With r²SCAN, we obtain for Ba4Ge2SeS7 (P1, No. 1) a maximum zone-centre vibrational frequency of the computational cell of 401.5 1/cm.

Calculations on HfZr2Co3Zn3In3 (Imm2) with r²SCAN yield a maximum zone-centre vibrational frequency of the computational cell of 231.4 1/cm and an enthalpy of mixing ΔH_mix from the F-43m end members ZrCoZnIn and HfCoZnIn of -0.406 meV atom⁻¹.

With PET-OMat-S (machine-learned potential), we obtain for InGa2BP4 (Cm, No. 8) a maximum zone-centre vibrational frequency of the computational cell of 670.4 1/cm.

Calculations on Cu2GaAlS4 (I-4) with PET-OMat-S (machine-learned potential) yield a maximum zone-centre vibrational frequency of the computational cell of 419.5 1/cm.

With PET-OMat-S (machine-learned potential), we obtain for SnSi4 (C2/m) a maximum zone-centre vibrational frequency of the computational cell of 480.9 1/cm.

With r²SCAN, we obtain for A15 Mo3Al (Pm-3n) a maximum zone-centre vibrational frequency of the computational cell of 353.1 1/cm, a polycrystalline Poisson's ratio ν (Hill average) of 0.271, a longitudinal wave velocity of the polycrystalline aggregate of 6.897 km s⁻¹, a polycrystalline transverse sound velocity of 3.868 km s⁻¹ and a θD from the mean sound velocity of 517.9 K.

Calculations on the barium lead vanadium oxide BaPb2V6O18 (C2, No. 5) with MACE-MPA-0 (machine-learned potential) yield a maximum zone-centre vibrational frequency of the computational cell of 943.7 1/cm.

Calculations on layered LiCrO2 with r²SCAN yield a maximum zone-centre vibrational frequency of the computational cell of 586.3 1/cm and a highest spin moment of any atom of 2.587 μB. In experiments on it, the ordered moment is 2.68 μB (for Cr, give or take 0.13).

Calculations on Zn2AsI (I-42d, No. 122) with SevenNet-0 (machine-learned potential) yield a maximum zone-centre vibrational frequency of the computational cell of 232.3 1/cm.

Calculations on the aluminum gallium antimonide AlGaSb2 (P-4m2, No. 115) with GGA-PBEsol yield a maximum zone-centre vibrational frequency of the computational cell of 324.9 1/cm and an enthalpy of mixing ΔH_mix from the F-43m end members GaSb and AlSb of 4.020 meV atom⁻¹.

Calculations on CsK2H6N3 (Cm, No. 8) with HSE yield a maximum zone-centre vibrational frequency of the computational cell of 3499 1/cm.

Calculations on intermetallic RhPb2 (Fm-3m, No. 225) with HSE yield a maximum zone-centre vibrational frequency of the computational cell of 135.6 1/cm.

With GGA-PBEsol, we obtain for the rubidium copper oxide RbCuO (Cmcm, No. 63) a maximum zone-centre vibrational frequency of the computational cell of 622.2 1/cm.

Calculations on Zn2SO (Pm, No. 6) with HSE yield a maximum zone-centre vibrational frequency of the computational cell of 495.8 1/cm and an enthalpy of mixing ΔH_mix from the R3m end members ZnO and ZnS of 83.47 meV atom⁻¹.

With HSE, we obtain for Rb2YScSe3S (Pm, No. 6) a maximum zone-centre vibrational frequency of the computational cell of 268.5 1/cm and an enthalpy of mixing ΔH_mix from the P2/m end members Rb2YScSe4 and Rb2YScS4 of 1.533 meV atom⁻¹.

Calculations on GaAl3PNAs2 (Cm, No. 8) with PET-OMAD-S (machine-learned potential) yield a maximum zone-centre vibrational frequency of the computational cell of 534.6 1/cm and an enthalpy of mixing ΔH_mix from the Cmm2 end members GaAl3N2As2 and GaAl3P2As2 of 16.18 meV atom⁻¹.